First-principles data

When a neutral Zn vacancy (site 3 of 3) in MgZnO2 (P3m1) (48-atom cell) is calculated with vdW-DF-cx, the M_tot per cell is 1.953 μB and the maximum local spin moment is 0.263 μB.
We ran r2SCAN+rVV10 on 3R-MoSe2 and found that its calculated energy gap is 0.83 eV. As measured, MoSe2 (3-layer polytype, R3m) has an optical gap of 1.51 eV (nanostructure, 2 layers, photoluminescence).
When SrTiO3 (P4mm) is calculated with PBE, the lattice constant a is 3.933 Å, the density ρ is 4.946 g/cm^3, the mean nearest-neighbor separation is 2.078 Å and the average nearest-neighbor distance around Sr (CN = 12) is 2.794 Å. In the lab, SrTiO3 (Pm-3m) shows a density of 5.123 g/cm³ (298 K).
When a H(i)^0 center in Al2 Ni1 (P-3m1) (supercell size: 27 atoms) is calculated with PBEsol, the density of states within about 0.4 eV of the Fermi energy is 0.409 states/eV per atom.
When a Vac(N)^0 center (next to 4 Al) in Al1 Ga1 N1 P1 (P3m1) (-1% biaxial strain in the (0001) plane of the ordered structure, 32-atom supercell, referenced to the pure elements) is calculated with LDA (remark: doubtful), the formation enthalpy is 5.03 eV.
We ran HSE06@PBE on an atomically thin sheet of B1 N1 (P-6m2) (N = 4 layers) and found that its calculated energy gap is 5.68 eV. Experimentally, B1 N1 (P-6m2) has an optical gap of 5.83 eV (film, 1 layer, UV-vis absorption).
When Bi2 Fe1 O6 Ru1 (R3) is calculated with PBEsol (remark: doubtful: the cell and its end members may not have kept one structure), the formation energy referenced to the R3c phases of BiRuO3 and BiFeO3 is -2.210 meV atom⁻¹.
We ran MACE-MPA-0 (machine-learned potential) on MgPb (Pmma) and found that its mean atomic volume is 26.2 Å^3/atom.
We ran PBEsol on the (111) surface of Au (Im-3m) (5.6 Å film) and found that its surface formation energy is 1.03 J/m². In the lab, Au (Fm-3m) shows a mean surface energy of 1.41 J/m² (near melting point).
When the (010) surface of Ti3CN2 (Immm) (8.5 Å film) is calculated with LDA (remark: doubtful: it includes the strain energy of another functional's geometry), the surface formation energy is 1.76 J/m².
We ran r2SCAN on N substituting for O (next to 1 Al and 2 Nb) in AlNbO4 (Pbcn) (1 in 32) and found that its lattice constant a is 4.489 Å, its lattice parameter b is 11.31 Å, its c-axis lattice parameter is 4.765 Å, its average bond length at the dopant site (3 nearest neighbors) is 2.045 Å and its relative change in volume per atom is 0.495 %.
We ran r2SCAN on Cd1 Pb1 S1 Te1 (11-20) (R3m) (4.2 Å thin film) and found that its mean nearest-neighbor separation is 2.627 Å, its film thickness t from the outermost nuclear positions is 2.789 Å and its min. internuclear distance is 2.516 Å.
We ran rev-vdW-DF2 on Mo1 S2 Se2 W1 (Pm) and found that its calculated minimum vertical band gap is 1.415 eV. Experimentally, Mo1 S2 Se2 W1 (alloy, P63/mmc) has an optical gap of 1.74 eV (nanostructure, UV-Vis absorbance).
When an Al(Mo) center (site 1 of 3) in Mo3 Nb1 S8 (Pmm2) (sublattice concentration 1/6) is calculated with GFN1-xTB (tight binding) (remark: doubtful: it relaxed to a cell whose proportions differ from the given one's by over 8%), the density of states within about 0.4 eV of the Fermi energy is 0.584 states/eV per atom.
We ran HSEsol on Cd1 Hg1 Se1 Te1 (11-20) (P3m1) (4.5 Å thin film) and found that its calculated energy gap is 2.54 eV.
When Al1 N1 (10-10) (10.7 Å thin film) is calculated with HSE06@PBE, the valence band maximum below the vacuum level is 6.53 eV. In experiments on Al1 N1 (P63mc), the ionisation energy is 9.5 eV (air-exposed epitaxial film, unchanged after sputter and anneal, synchrotron ARUPS).
When α-quartz BeF2 (0001) (P3121) (5.3 Å thin film) is calculated with r2SCAN (remark: doubtful), the mean nearest-neighbor separation is 1.469 Å and the min. internuclear distance is 1.403 Å.
When a (010) film of CoB (about 11 Å thick, with P for the outermost B) is calculated with RPBE, the WF is 4.97 eV.
When a Bi(Te)^0 center (next to 3 Bi and 3 Sb) in a sheet of Bi1 Sb1 Te3 (supercell size: 20 atoms) is calculated with revPBE (remark: doubtful: the moment doesn't fit the electron count, so bands are partly filled on this k-mesh), the M_tot per cell is 0.768 μB and the maximum local spin moment is 0.085 μB.
When an atomically thin sheet of 1T-HfSe2 (N = 3 layers) is calculated with HSE06@PBE, the calculated energy gap is 1.16 eV. When bulk HfSe2 (1T octahedral layered, P-3m1) is measured, the band gap is 1.13 eV.
When chalcopyrite CuGaS2 (110) (3.8 Å thin film) is calculated with PBEsol, the CBM depth below vacuum is 3.55 eV.
We ran r2SCAN on β-NaFeO2-type MgSiN2 and found that its calculated energy gap is 4.72 eV. Experiment gives it a band gap of 5.6 eV (X-ray emission and absorption).
We ran HSE06@PBE on the (110) surface of Li2O (Fm-3m) (11.5 Å film) and found that its calculated energy gap is 4.85 eV. When bulk Li2O (Fm-3m) is measured, the band gap is 8.0 eV (single crystal).
When a Fe(Si) center (site 2 of 2) in Hf1 O8 Si2 Zr1 (I-4m2) (with 16.7% iron) is calculated with PBE (remark: doubtful: the run may have ended in a false, metastable or unconverged electronic or spin state), the M_tot per cell is 2 μB and the maximum local spin moment is 1.536 μB.